First-principles data

HfMoN2 (space group P-3m1), +2% biaxial strain in the (0001) plane by LDA -> N(E) within ~0.2 eV of E_F 0.316 states/eV per atom, Fermi-surface average of v_F 3.749 10⁵ m/s, average in-plane stress (σ_xx + σ_yy)/2 (tensile > 0) 10.90 GPa
Ga2AlAs3 (gallium aluminum arsenide) (space group I-4m2), in the unit cell of In2AlAs3 by PET-OMAD-S (machine-learned potential) -> bulk elastic modulus 34 GPa
Al4PN3 (space group P-43m) by LDA -> V/N 12 Å³/atom
W4S7Se (space group P3m1), +1% biaxial strain in the (0001) plane by PBE+D3(BJ) -> unit-cell edge length a 3.201 Å, cell parameter along the c axis 24.35 Å, theoretical density 7.986 g cm⁻³, mean nearest-neighbour distance 2.425 Å, min. W–1NN distance 2.409 Å, maximum first-shell W–neighbour separation r_max 2.529 Å
ordered ZnS0.75Se0.25 (space group Pm) by r²SCAN -> harmonic mean of the directional hole effective masses 0.427 m₀
LiPb intermetallic (space group Fd-3m) by RPBE -> N(E) within ~0.2 eV of E_F 0.411 states/eV per atom
TaReS2Se2 (space group P3m1) by PBE+D3(BJ) -> unit-cell edge length a 3.324 Å, cell parameter along the c axis 11.96 Å, theoretical density 8.550 g cm⁻³, mean nearest-neighbour distance 2.467 Å
ordered In0.5Ga0.5As (space group P3m1) by PET-OMat-S+D3(BJ) (machine-learned potential) -> bulk elastic modulus 61 GPa
Ti2W2IrCu3 intermetallic (space group I4mm) by LDA (VWN) -> N(E) within ~0.2 eV of E_F 0.757 states/eV per atom
ordered Sn0.125Si0.875 (space group P-43m) by optB88-vdW -> enthalpy of formation 0.1 eV/atom
Ti2MnFe intermetallic (space group P4/mmm), (001)-plane biaxial strain: +2.25%, cell clamped out of plane by CHGNet 0.3.0 (machine-learned potential) (remark: without LO-TO splitting) -> maximum zone-center phonon frequency (no LO-TO splitting) 181 1/cm
GaBP2 (space group P-4m2) by PBE -> enthalpy of formation -0.2 eV/atom
ordered Mg0.5Zn0.5O (space group P3m1), P3m1 ordered phase, 12% dissimilar pairs by r²SCAN (remark: doubtful: it includes the strain energy of another functional's geometry) -> enthalpy of formation -2.3 eV/atom
ordered W0.5Mo0.5S2, nanosheet by GFN1-xTB (tight binding) -> computed smallest valence-to-conduction band gap at the same k-point 1.722 eV
alpha-quartz-type GaAsO4 (space group P3121) by MACE-MPA-0 (machine-learned potential) -> V/N 15 Å³/atom; vs experiment: volume = 13.63 Å³/atom (293 K, diffraction)
HfZrNbN3 (hafnium zirconium niobium nitride) (space group I4mm), +3% biaxial strain parallel to (001) by r²SCAN -> V/N 12 Å³/atom
SnSi2Ge3 (space group Imm2), uniaxial [010] strain of -1% by PBEsol -> strain energy E_s 0.954 meV/atom, uniaxial stress (tension positive) -1.251 GPa
Ni4GePt (space group P-6m2) by LDA (VWN) -> N(E) within ~0.2 eV of E_F 1.352 states/eV per atom
Cs3Cl2Br (space group P-3m1) by PBE -> computed band-gap energy 4.7 eV
tetragonal perovskite BaTiO3, -1% biaxial strain parallel to (110) by MACE-MPA-0+D3(BJ) (machine-learned potential) -> V/N 13 Å³/atom; vs experiment: unstrained BaTiO3 (P4mm): volume = 12.86 Å³/atom (diffraction)
LaBiFe2O6 (lanthanum bismuth iron oxide) (space group R3) by SevenNet-0 (machine-learned potential) -> c44 51.01 GPa, Poisson's ratio (Voigt–Reuss–Hill average) 0.273, longitudinal wave speed c_L in a polycrystal 4.829 km s⁻¹, speed of sound (shear waves, polycrystal) 2.697 km s⁻¹, θ_D from elastic constants 383.0 K
TiAl2 (space group Cmmm), on the lattice of MoAl2 by RPBE -> N(E) within ~0.2 eV of E_F 0.539 states/eV per atom
Hf2GeSiO8 (space group R3m) by PBE -> harmonic mean of the directional hole effective masses 2.132 m₀
WCrO6 (tungsten chromium oxide) (space group Cmm2), sheared by +1.8% between the [010] and [001] axes by PBEsol -> m_e* 0.91 m₀
VNbO4 (vanadium niobium oxide) (space group Cmmm), under an applied pressure of 16 GPa by PBE+U -> magnetic moment per atom 0.3 μ_B/atom
InF3 (space group P-3m1) by GW (G0W0 from PBE) -> computed band-gap energy 6.1 eV; vs experiment: InF3 (R-3c): band gap = 8.2 eV
TiIrSi2 (titanium iridium silicide) (space group P21/m), +2% biaxial strain parallel to (001) by r²SCAN -> N(E) within ~0.2 eV of E_F 0.460 states/eV per atom, strain energy E_s 8.706 meV/atom, average in-plane stress (σ_xx + σ_yy)/2 (tensile > 0) 5.022 GPa
alpha-quartz GeO2 by PBE+D3(BJ) (remark: doubtful: it includes the strain energy of another functional's geometry) -> enthalpy of formation -1.6 eV/atom; vs experiment: formation enthalpy = -550 kJ/mol (298 K, thermochemical tables)
ordered Mg0.5Hg0.5S (space group P-4m2) by PBEsol (remark: doubtful) -> relative permittivity ε_r (electronic contribution, averaged over directions) 6.444, zero-frequency electronic refractive index (directional average) 2.538
MoSn3S8 (space group R-3m), +1.2% biaxial strain in the (0001) plane by r²SCAN -> V/N 24 Å³/atom
HfTiWC (hafnium titanium tungsten carbide) (space group P-6m2) by PBEsol -> V/N 15 Å³/atom
Fe2OSe (space group Cmmm), +2% biaxial strain parallel to (001) by PBEsol -> maximum first-shell Fe–neighbour separation r_max 1.959 Å, strain perpendicular to the (001) plane -3.520 %